Computed values

DFT (PBEsol) gives Pa4ZrN5 (I4/m) a net spin moment of 0.00 Bohr magnetons per atom.
r2SCAN meta-GGA predicts that NbVO4 (Cmmm) has a largest atom-resolved magnetic moment of 1.47 Bohr magnetons, a net magnetization of 0.00 T and an energy gain of the FM state over the most stable alternative spin configuration of -12 meV per magnetic atom.
harmonic phonons (r2SCAN+U, with PBEsol+U's Born charges) predicts that Ba2CuTeO6 (I4/mmm) has a softest zone-centre optic mode frequency (r²SCAN+U, negative when imaginary) of 54 cm^-1, a max. phonon frequency at q = 0 (r2SCAN+U, without NAC) of 710 cm^-1, a lowest vibrational frequency among modes that double the unit cell (r2SCAN with Hubbard U, negative for an unstable mode) of 77 cm^-1, a r2SCAN+U most negative phonon frequency (0 if no imaginary modes) of 0 cm^-1, an upper limit of the r²SCAN+U phonon spectrum of 715 cm^-1 and an average phonon frequency (r2SCAN+U) of 297 cm^-1.
r2SCANh predicts that Ag2InGaO4 (P-3m1) has a calculated band-gap energy of 1.63 eV.
r2SCAN+rVV10 predicts that Ca2Pb2MgSnTe6 (C2/m) has a D_calc of 6.05 g/cm^3, an energy relative to the most stable decomposition products of 47 meV per atom and a cohesive energy of 3.54 eV atom⁻¹.
r2SCAN meta-GGA predicts that Th3IrIn5 (P-62m) has a cell volume per atom of 25.7 A^3/atom.
r2SCAN, against HSE06's band edges gives H_i in Ba2Bi2O5 (P2_1/c) a donor ionisation energy (EC − ED) of 0.36 eV, a deepest defect level measured from the nearest band edge of 0.36 eV, an acceptor level position above Ev of 2.74 eV and a formation energy of H_i⁺ at the VBM relative to H2 gas of -1.43 eV.
r2SCAN meta-GGA predicts that the (20-21) surface of CaNi4Ga6 (P-6m2) (spin-unpolarized) has a γ_surf of 1.24 J/m^2.
r2SCAN meta-GGA gives the (30-31) surface of tricopper arsenide (P6_3/mmc) a workfunction of 4.73 eV.
r2SCAN+rVV10 gives BaHfTeSe2 (Pnma) a net spin moment of 0.00 Bohr magnetons per atom.
r2SCAN meta-GGA predicts that ThGe (P63/mmc) has a formation energy of -0.87 eV atom⁻¹.
r2SCAN+U predicts that Fe4As2O9 (P321) has an incompressibility of 41 GPa.
r2SCAN meta-GGA gives the (212) surface of Fe2PdPt (P4/mmm) a γ_surf of 2.03 J/m^2.
HSE06 hybrid DFT predicts that CuScS2 (P3m1) has a calculated minimum direct band gap of 2.67 eV. Experimentally, it has a smallest direct gap of 2.3 eV (optical absorption).
r2SCAN meta-GGA predicts that CuNiMn2S4 (I-42m) has a largest atom-resolved magnetic moment of 3.97 Bohr magnetons, a net magnetization of 0.54 T and an energy gain of the FM state over the most stable alternative spin configuration of 78 meV per magnetic atom.
HSE06 hybrid DFT predicts that Mn15FeV4N20 (P4/m) has a calculated band-gap energy of 0.00 eV.
r2SCAN meta-GGA predicts that the (001) surface of Mo2NiRu (Pmmn) (spin-unpolarized) has a γ_surf of 2.53 J/m^2.
HSE06 hybrid DFT predicts that CuGa5S8 (P-42m) has a calculated band-gap energy of 2.28 eV. Experiment gives CuGa5S8 (amorphous) a band gap of 2.0 eV (film, spray-pyrolysed).
r2SCAN meta-GGA predicts that Ni9Si (P-1) has a net spin moment of 0.48 Bohr magnetons per atom.
r2SCAN+rVV10 gives the (001) surface of CaHf2SnS6 (C2/m) a γ_surf of 0.23 J/m^2.
r2SCAN meta-GGA gives CuAu3 (I-43m) a cell volume per atom of 16.2 A^3/atom. In the lab, CuAu3 (Pm-3m) shows a volume of 15.76 Å³/atom (diffraction).
r2SCAN meta-GGA predicts that rhenium monocarbide (Pm-3m) has a D_calc of 14.23 g/cm^3, a cohesive energy of 6.99 eV atom⁻¹ and a density of states at the Fermi level of 0.427 per eV per atom.
r2SCAN+rVV10 predicts that MgPtTe4 (P2/m) has a net spin moment of 0.00 Bohr magnetons per atom.
HSE06 hybrid DFT gives In5Ga2Al5TeS17 (P1) a calculated band-gap energy of 2.92 eV.
r2SCAN meta-GGA gives BeAl2C2 (I-42d) a D_calc of 2.89 g/cm^3, an energy relative to the most stable decomposition products of -4 meV per atom and a cohesive energy of 5.49 eV atom⁻¹.
r2SCAN meta-GGA gives Ba2Pd6Si (Immm) a D_calc of 8.78 g/cm^3, a cohesive energy of 4.31 eV atom⁻¹ and a density of states at the Fermi level of 0.257 per eV per atom.
r2SCAN meta-GGA gives Ta5P4 (I4/m) a net spin moment of 0.00 Bohr magnetons per atom.
r2SCAN meta-GGA gives the (111) surface of A15 Mo3Os a γ_surf of 3.24 J/m^2.
r2SCAN meta-GGA gives α-strontium aluminate a calculated minimum direct band gap of 5.00 eV. In experiments on SrAl2O4 (P21), the band gap is 6.5 eV.
r2SCAN meta-GGA gives Mg2Hf2C (P-3m1) a cell volume per atom of 19.1 A^3/atom.
HSE06 hybrid DFT gives InGeSe (R-3m) a calculated minimum direct band gap of 0.69 eV and a calculated Eg^SOC of 0.66 eV.
r2SCAN meta-GGA gives Sr5Co16Si8 (Cmmm) a net spin moment of 0.64 Bohr magnetons per atom.